Computed values

r2SCAN+rVV10 predicts that orthorhombic Be7Cd2Te10Zn (space group Pmm2, orthorhombic) has an atomic volume of 25.1 Å3/atom. DFT-r2SCAN gives tetragonal LiNbO5Ti (space group I4/m, tetragonal) a computed bandgap energy of 1.91 eV. DFT-r2SCAN gives LiBO2 (space group P-4m2) a computed bandgap energy of 7.17 eV. As measured, LiBO2 (P21/c) has an optical gap of 7.56 eV (vacuum-UV transmission cutoff). DFT-r2SCAN gives Pb6TeO12 (space group R3) a net magnetization of 0.00 μ_B/atom. RPBE predicts that orthorhombic AlInO3 (space group Pnma, orthorhombic) (compare: mixture) has a GGA-RPBE atomic volume of 10.40 Å3/atom and a ΔEf (RPBE) of -2.014 eV/atom. r2SCAN+rVV10 gives orthorhombic Al2Sb6Sr5(120) surface (space group Pbam, orthorhombic) a surface formation energy of 0.73 J m-2. DFT-r2SCAN gives tetragonal CuFe2S4Zn (space group I-42m, tetragonal) a computed bandgap energy of 0.00 eV. DFT-r2SCAN gives Sr2Ge3O8 (space group P-3) a ΔEf of -2.26 eV/atom. DFT-r2SCAN predicts that SiBC2 (space group P-4m2) has a mass density of 3.06 g/cm^3, an E_hull (compound itself excluded from the hull) of 415 meV/atom, an atomization energy per atom of 6.30 eV/atom and a Fermi-level density of states of 0.28 per eV per atom. HSE06+D3 gives Li5Mg2Bi2Sb (space group R3m) a ΔEf of -0.60 eV/atom. Boltzmann equation in the hybrid HSE06 predicts that hexagonal GaO3Y (space group P6_3cm, hexagonal) (temperature: 300) has a direction-averaged lattice thermal conductivity κ_lat at room temperature from the HSE06 phonon BTE of 10.32 W/(m K), a min. principal κL (300 K, BTE, HSE06) of 8.75 W/(m K), a lattice thermal conductivity anisotropy ratio κ_max/κ_min at room temperature (BTE, HSE06) of 1.54, a mean ratio of phonon linewidth to phonon frequency at room temperature from the Boltzmann equation with HSE06 force constants of 2.99 % and a wave-like tunneling fraction of κL at room temperature from the Boltzmann transport equation with HSE06 of 7.87 %. DFT-r2SCAN predicts that cubic Nb6NiSn (space group Pm-3, cubic) has a ΔEf of -0.07 eV/atom.